{"compound": "antifluorite Mg2Ge", "space_group": "Fm-3m", "method": "DFT-PBE", "length of lattice vector a [Å]": 6.413, "mass per unit volume [g/cm3]": 3.053, "mean NN distance [Å]": 2.777, "average distance from Ge to its 8 nearest neighbors [Å]": 2.777, "observed": "a = 6.39 Å, density 3.08 g/cm³ (antifluorite)"}
{"compound": "MgZn2-type ScFe₂", "system": "Mn incorporated on the Fe sublattice (site 1 of 2), 12.5% Mn doping", "method": "DFT-PBEsol", "electronic density of states near the Fermi level (within about 0.4 eV) [states/eV per atom]": 0.987, "spin polarization around the Fermi energy [%]": 3.01, "cell spin magnetic moment [Bohr magnetons]": 8.504, "maximum atom-resolved spin moment [Bohr magnetons]": 1.336}
{"compound": "ZrSnS3Se", "space_group": "P3m1", "system": "neutral S vacancy (site 3 of 3), 24-atom cell, from the pure elements", "method": "PBE+D3(BJ)", "E_f [eV]": 1.83}
{"compound": "Zn₂SSe", "space_group": "R3m", "system": "neutral Zn monovacancy (next to 3 S and 1 Se), 28-atom supercell, elemental reference states", "method": "DFT-r2SCAN", "E_f [eV]": 4.13}
{"compound": "CuAl₄(001) surface", "space_group": "C2/m", "system": "slab thickness = 17.8 Å", "method": "DFT-r2SCAN", "remark": "doubtful: it includes the strain energy of another functional's geometry", "surface energy per unit area [J/m^2]": 1.03}
{"compound": "HfSnS2Se2", "space_group": "P3m1", "system": "V substituting for Sn, 1 in 4", "method": "LDA+U", "remark": "doubtful", "cell spin magnetic moment [Bohr magnetons]": 0.000, "maximum atom-resolved spin moment [Bohr magnetons]": 0.005}
{"compound": "Sr₂ZrSnO₆(100) surface", "space_group": "I4/m", "system": "slab thickness = 5.8 Å", "method": "DFT-PBE", "mean NN distance [Å]": 2.104, "vertical distance between the film's topmost and bottommost nuclei [Å]": 4.975, "shortest interatomic contact [Å]": 1.918}
{"compound": "Na₂TeO₃(100) surface", "space_group": "Pma2", "system": "slab thickness = 21.2 Å", "method": "DFT-r2SCAN", "surface energy per unit area [J/m^2]": 0.41}
{"compound": "TiGeSi(110) surface", "space_group": "C2/c", "system": "slab thickness = 7.6 Å", "method": "DFT-PBE", "WF [eV]": 3.39}
{"compound": "Pb₂O₃(010) surface", "space_group": "P2₁/c", "system": "slab thickness = 8.6 Å", "method": "DFT (LDA)", "electron affinity (EA) [eV]": 4.64}
{"compound": "α-Si3N4", "space_group": "P31c", "system": "neutral N interstitial, 28-atom cell", "method": "HSEsol", "calculated widest gap in the density of states around E_F [eV]": 2.322, "calculated energy of the lowest unoccupied state relative to the highest occupied state [eV]": 2.145, "cell spin magnetic moment [Bohr magnetons]": 1, "maximum atom-resolved spin moment [Bohr magnetons]": 0.383, "observed": "undoped Si3N4 (P31c): optical gap 5.6 eV (powder, diffuse reflectance edge)"}
{"compound": "MgCdZn₂O₄", "space_group": "P3m1", "system": "F incorporated on the O sublattice (next to 4 Zn), 1 of 16 replaced", "method": "DFT-PBE", "ΔE_sub [eV]": -0.32}
{"compound": "Zr₄CN₃(010) surface", "space_group": "C2/m", "system": "slab thickness = 8.1 Å", "method": "rVV10", "electronic density of states near the Fermi level (within about 0.2 eV) [states/eV per atom]": 0.485}
{"compound": "SiGe₅C₆(101̄0) surface", "space_group": "P31m", "system": "slab thickness = 9.5 Å", "method": "DFT-HSE06", "calculated electronic band gap [eV]": 0.87}
{"compound": "cubic CdTe", "space_group": "F4̄3m", "method": "DFT-PBE", "Hill-averaged shear modulus G_H [GPa]": 12.25, "VRH-averaged elastic modulus E [GPa]": 33.23, "second-order elastic constant C11 [GPa]": 48.16, "second-order elastic constant C12 [GPa]": 33.74, "second-order elastic constant C44 [GPa]": 17.48, "Poisson's ratio (Voigt–Reuss–Hill average)": 0.356, "observed": "shear modulus 14.2 GPa, Young's modulus 36.52 GPa (cubic), C11 53.5 GPa (300 K), C12 36.8 GPa (298 K), C44 20.95 GPa (zincblende), Poisson's ratio 0.4"}
{"compound": "In₂GaAlO₆", "space_group": "R3", "method": "MACE-MPA-0 (machine-learned potential)", "volume [A^3/atom]": 11.0}
{"compound": "CrTiHfN3", "space_group": "Imm2", "system": "(010) surface, 4.3 Å film", "method": "DFT-r2SCAN", "surface energy per unit area [J/m^2]": 1.30}
{"compound": "Ag", "space_group": "Fm-3m", "method": "RPBE", "electronic density of states near the Fermi level (within about 0.2 eV) [states/eV per atom]": 0.283, "average Fermi velocity [10⁵ m/s]": 13.76}
{"compound": "PbCd2S3", "space_group": "Imm2", "system": "(100) surface, 8.4 Å film", "method": "DFT-PBE", "electron affinity (EA) [eV]": 3.22}
{"compound": "Pb2SSe", "space_group": "P4/mmm", "system": "(110) surface, 12.0 Å film", "method": "PW91", "electron affinity (EA) [eV]": 3.45}
{"compound": "HgZnSSe(112̄0) surface", "space_group": "R3m", "system": "slab thickness = 12.2 Å", "method": "DFT-PBEsol", "electron affinity (EA) [eV]": 4.72}
{"compound": "Ge₂TeSe", "system": "nanosheet", "method": "PW91", "remark": "doubtful: it includes the strain energy of another functional's geometry", "mixing enthalpy ΔH_mix with respect to GeSe and GeTe in the same 2D structure [meV per atom]": 6.952}
{"compound": "PbHgTe₂", "space_group": "R3m", "system": "nanosheet, thickness 1 layer", "method": "PET-OMat-S+D3(BJ) (machine-learned potential)", "E_f [eV/atom]": 0.05}
{"compound": "CoNi₂Si₆(101̄0) surface", "space_group": "P3̄m1", "system": "slab thickness = 6.6 Å", "method": "DFT (LDA)", "electronic density of states near the Fermi level (within about 0.2 eV) [states/eV per atom]": 0.535}
{"compound": "Si₂CGe(100) surface", "space_group": "Pmn2₁", "system": "slab thickness = 10.2 Å", "method": "PW91", "remark": "doubtful: it includes the strain energy of another functional's geometry", "surface energy per unit area [J/m^2]": 0.87}
{"compound": "CaAl2Si2-type BaCd₂As₂(101̄1) surface", "system": "slab thickness = 3.5 Å", "method": "DFT-PBE", "calculated minimum direct energy gap [eV]": 0.878, "observed": "bulk BaCd2As2 (P-3m1): band gap 0.73 eV (powder, photoluminescence)"}
{"compound": "RuCo", "space_group": "P3m1", "method": "DFT-PBE", "electronic density of states near the Fermi level (within about 0.4 eV) [states/eV per atom]": 1.194, "spin polarization around the Fermi energy [%]": -6.60, "maximum atom-resolved spin moment [Bohr magnetons]": 1.492}
{"compound": "TiWAgCu2", "space_group": "I4mm", "system": "(110) surface, 3.8 Å film", "method": "DFT-PBEsol", "electronic density of states near the Fermi level (within about 0.2 eV) [states/eV per atom]": 1.174}
{"compound": "TaMoCN(112̄0) surface", "space_group": "P6̄m2", "system": "slab thickness = 7.2 Å", "method": "DFT-r2SCAN", "surface energy per unit area [J/m^2]": 1.32}
{"compound": "NbN(110) surface", "space_group": "I4₁md", "system": "slab thickness = 6.1 Å", "method": "DFT-r2SCAN", "electron affinity (EA) [eV]": 2.63}
{"compound": "B2 VMn(110) surface", "system": "slab thickness = 9.9 Å", "method": "revPBE", "remark": "doubtful", "WF [eV]": 4.63}
{"compound": "hexagonal WSi2", "space_group": "P6422", "method": "SevenNet-0 (machine-learned potential)", "volume [A^3/atom]": 13.7, "observed": "WSi2 (I4/mmm): volume 13.48 Å³/atom (diffraction)"}